First-principles data

LiZr2N3 in C2/m by r²SCAN => ion-clamped dielectric constant 9.22, lowest optic-mode frequency ω_opt,min 74 cm-1, ω_max(Γ) with LO–TO splitting 665 cm-1, maximum refractive index n over all polarization directions 3.09, largest principal value of Z*(Zr) 9.35 e
Cs2Pb2ClF5 in Imm2 by HSE06 => theoretical smallest direct gap 4.27 eV
CaCdTi2O6 in R3 by r²SCAN => enthalpy of formation -3.0 eV atom⁻¹
BeO in Pnnm, temperature: 300, bands: hse06, carriers: holes, doping: 19 by strained cells' levels (r²SCAN, without spin-orbit coupling) => hole deformation potential 2.7 eV
YB3O6 in Pbcn by r²SCAN+rVV10 => enthalpy of formation -3.0 eV atom⁻¹
LuGaF6 in P42/mcm by r²SCAN => static k value 14
RhSiP in Pmn21 by r²SCAN => average volume per atom 15 Å3/atom
PbSnI4 in P3m1 by rev-vdW-DF2 => ρ 5.57 g/cm^3
PbBi2O4 in I4/mmm by r²SCAN+rVV10 => average volume per atom 18 Å3/atom
AgBiHgI6 in R3 by r²SCAN+rVV10 => net magnetization 0.0 μB per atom
ZnThTeO6 in Pna21 by HSE06 => average volume per atom 13 Å3/atom
NaCl-type RuH by isotropic Eliashberg theory in PBEsol => superconducting T_c within the isotropic approximation to Eliashberg theory 2.2 K
LiLaAs2 in P4/nmm by r²SCAN => ρ 5.57 g/cm^3, decomposition energy (negative if stable) 23 meV atom⁻¹, electronic density of states at the Fermi level N(E_F) 0.20 per eV per atom
RbNaSiO3 in Pc by PBEsol => net magnetization 0.0 μB per atom
Li2Mg4Hf9N14 in P-3m1, pH: 7 by a Pourbaix diagram (r²SCAN+rVV10, with tabulated energies of ions and oxides) => Pourbaix decomposition energy at pH 7 and 1.23 V 3.51 eV atom⁻¹, fraction of non-O, non-H atoms dissolved or released as gas at pH 7 and 1.23 V 69 %, PBR based on oxygen-containing solid products (pH 7, 1.23 V) 1.0
CaAs2O6 in P-31m by r²SCAN+rVV10 => lowest optical phonon frequency at Γ 200 cm-1, ω_max(Γ) with LO–TO splitting 791 cm-1
3R-MoS2 in R3m by r²SCAN+D4 => m_e* 0.71 m₀ [experiment: MoS2 (P63/mmc): electron mass 0.85 m_e (approximate, electron-doped surface layer, density of order 1e13 cm-2, ARPES)]
stibioclaudetite (SbAsO3) by r²SCAN+rVV10 => ρ 5.12 g/cm^3, decomposition energy (negative if stable) -15 meV atom⁻¹, crystal binding energy relative to isolated atoms 4.27 eV atom⁻¹
K2UTiO6 in Fm-3m by r²SCAN => net magnetization 0.0 μB per atom
Ba2FeNbO6 in P4/mmm by HSE06 => theoretical electronic band gap 3.1 eV
PdPt in P63/mmc by r²SCAN => largest atomic magnetic moment 0.44 μB, saturation magnetization 0.30 T, abs((N_↑ − N_↓)/(N_↑ + N_↓)) at E_F 34 %, ferromagnetic stabilization energy relative to the lowest competing magnetic order 3 meV per magnetic atom
Na2TaSbO6 in P21/m by G0W0 with the Bethe-Salpeter equation (from r²SCAN) => theoretical optical gap E_opt from G_0W_0 plus the Bethe-Salpeter equation 4.53 eV, energy of the lowest-lying direct excitonic state at the G₀W₀+BSE level 4.57 eV, theoretical electron–hole binding energy counted in the optical gap E_opt 0.40 eV
CaAl2O4 in P21/m by HSE06 => net magnetization 0.0 μB per atom
Na6NHBr2 in Fm-3m by r²SCAN => average volume per atom 21 Å3/atom